Simulation summary

DFT (PBEsol) run on anti-Ruddlesden-Popper Ca₄Sb₂O (I4/mmm), biaxial ε_∥ = -0.8%, (001) plane finished: direction-averaged hole mass m_h (harmonic mean) = 0.238 m₀, E_strain = 1.327 meV per atom, mean biaxial stress (tension positive) = -1.004 GPa
PBE+D3(BJ) run on germanium diselenide (GeSe₂) (P3̄m1) finished: mass density = 5.740 g/cm^3, mean nearest-neighbour distance = 2.574 Å, lattice constant a = 3.604 Å, cell length c = 5.928 Å, ⟨d⟩ from the Ge site to its 6 NNs = 2.574 Å; vs experiment: GeSe2 (orthorhombic): density = 4.345 g/cm³
r2SCAN meta-GGA run on 2H-copper gallium oxide (P6₃/mmc) finished: average volume per atom = 11.0 Å³ per atom; vs experiment: CuGaO2 (R-3m): volume = 11.32 Å³/atom (diffraction)
SevenNet-l3i5 (machine-learned potential) run on Sn₆SiO₈ (P6₃mc), biaxially strained by -2.4% in the (0001) plane, cell otherwise fixed finished: E_strain = 6.160 meV per atom, mean biaxial stress (tension positive) = -2.294 GPa
PBE+D3 run on Na₇KB₄O₁₀ (P1) finished: electron effective mass = 0.52 m₀
r2SCAN meta-GGA run on calcium stannate (CaSnO₃) (Pm3̄m), in the CaTiO₃ lattice (remark: doubtful) finished: direction-averaged hole mass m_h (harmonic mean) = 0.965 m₀
DFT-LDA run on Sn₃CuO₄ (P4mm), biaxially strained by +1% in the (001) plane, cell otherwise fixed finished: N(E) within ~0.2 eV of E_F = 0.230 states/eV per atom
r2SCAN meta-GGA run on Ru₄SiPd (P6̄m2) finished: N(E) within ~0.2 eV of E_F = 0.861 states/eV per atom, spin polarisation near the Fermi level = -24.61 %, largest on-site spin moment = 1.084 μB
SevenNet-0 (machine-learned potential) run on W₂HfCN₂ (P3m1) (remark: doubtful: it relaxed to a cell whose proportions differ from the given one's by over 8%) finished: average volume per atom = 11.0 Å³ per atom
GW (G₀W₀@PBE) run on ordered GaSe₀.₅S₀.₅ (P6₃mc) finished: theoretical band gap = 2.11 eV
PBE+U run on FeMn₂Na₆O₆ (C2/c) finished: net magnetic moment μ = 0.00 μB per atom
bond-order (force field) run on wurtzite GaAs (P63mc), +1.5% uniaxial strain along [0001] (remark: without LO-TO splitting) finished: highest-frequency Γ mode without LO–TO splitting = 306 cm-1; vs experiment: GaAs (P63mc): highest zone-centre phonon = 267 cm⁻¹ (nanostructure, Raman scattering at room temperature)
DFT (PBE) run on K2TlCrF6 (Fm-3m) finished: average volume per atom = 18.8 Å³ per atom
DFT (PBEsol) run on ZrLaNO₂ (Pmma), P = 5 GPa finished: electron effective mass = 0.49 m₀
DFT (PBEsol) run on NbTaCN (R3m) finished: N(E) within ~0.2 eV of E_F = 0.297 states/eV per atom, average band velocity magnitude at E_F = 7.865 10⁵ m/s, unscreened plasma energy averaged over polarisation directions = 7.066 eV, intraband plasma frequency ω_p (E ∥ ab) = 7.989 eV, Drude plasma energy ħω_p along the c axis = 4.705 eV, orientation-averaged ρλ product = 8.530 10⁻¹⁶ Ω m²
DFT (PBE) run on NaCl-type strontium telluride, uniaxially strained by -1.2% along [001] finished: mass density = 4.746 g/cm^3, mean nearest-neighbour distance = 3.321 Å, shortest Sr nearest-neighbour distance = 3.321 Å, longest Sr bond length in the first coordination shell = 3.367 Å, average strain perpendicular to the loading direction = 0.155 %; vs experiment: unstrained SrTe (rock-salt, Fm-3m): density = 4.83 g/cm³
DFT (PBEsol) run on w-boron nitride (P6₃mc), biaxial ε_∥ = -3%, (101̄0) plane finished: average volume per atom = 5.6 Å³ per atom; vs experiment: unstrained BN (F-43m): volume = 5.91 Å³/atom (diffraction)
MACE-MPA-0 (machine-learned potential) run on CuYS₂O₈ (Amm2) (remark: doubtful: it relaxed to a cell whose proportions differ from the given one's by over 8%) finished: average volume per atom = 15.0 Å³ per atom
DFT (PBE) run on FeCuIr4Se8 (F-43m), +1% uniaxial strain along [001] (remark: not the ground state) finished: average volume per atom = 20.5 Å³ per atom
rSCAN run on SnTi₂Pb₃O₉ (Pm) finished: theoretical band gap = 2.52 eV
DFT (PBEsol) run on PbCdSeTe (P3m1) finished: lowest q = 0 optical phonon frequency ν_opt (minus sign if imaginary) = 17.00 cm-1
Stillinger-Weber (force field) run on HgZn₆Te₇ (R3m) finished: lowest q = 0 optical phonon frequency ν_opt (minus sign if imaginary) = 21.05 cm-1
DFT (PBEsol) run on spinel mercury chromium sulfide, uniaxially strained by -3% along [110] finished: N(E) within ~0.4 eV of E_F = 0.234 states/eV per atom, spin polarisation near the Fermi level = 84.79 %, largest on-site spin moment = 2.862 μB, E_strain = 4.906 meV per atom, stress along the uniaxial loading direction (positive for tension) = -2.638 GPa; vs experiment: unstrained HgCr2S4 (Fd-3m): ordered moment = 2.71 μB (for Cr, 4.2 K)
HSE03 run on TiZrLaKO₆ (I4̄) finished: theoretical band gap = 3.86 eV